Within vdW-DF2, Ag6RhIr [P-6m2, hexagonal] (remark: doubtful: it includes the strain energy of another functional's geometry) is found to have an enthalpy of formation of 0.37 eV atom⁻¹.
NaCl-type indium monoarsenide was studied in PW91, where its V/N equals 23.8 Å^3/atom. Experiment gives InAs (F-43m) a volume of 27.79 Å³/atom (diffraction).
Within DFT-r2SCAN, ReMoTe4 [P-6m2, hexagonal] is found to have a DOS within ~0.2 eV of E_F of 0.318 states/eV per atom, a spin polarization near the Fermi level of 76.70 % and a largest single-site spin moment (m_max) of 0.868 μB.
KLaTiNbO6 [F-43m] (at 2.5 GPa) was studied in AM05, where its DOS within ~0.2 eV of E_F equals 0.200 states/eV per atom.
Ge3Si5 [Amm2, orthorhombic] (+1% isotropic strain within the (100) plane) was studied in DFT-PBEsol (remark: doubtful: the gap is so narrow that the bands may be inverted), where its hole eff. mass (directional harmonic avg.) equals 0.150 m_0.
HfZrPb2O6 [P4mm, tetragonal] was studied in DFT-PBEsol, where its calculated energy gap equals 2.14 eV.
Within LDA (VWN), PtSSe [P-1, triclinic] is found to have a DOS within ~0.4 eV of E_F of 0.203 states/eV per atom.
fcc nickel was studied in LDA (VWN), where its DOS within ~0.2 eV of E_F equals 1.673 states/eV per atom, its average v_F equals 2.852 10⁵ m/s, its spin polarization near the Fermi level equals -79.54 % and its largest single-site spin moment (m_max) equals 0.660 μB. When it is measured, the ordered moment is 0.6 μB (fcc, for Ni, 0 K, neutron diffraction).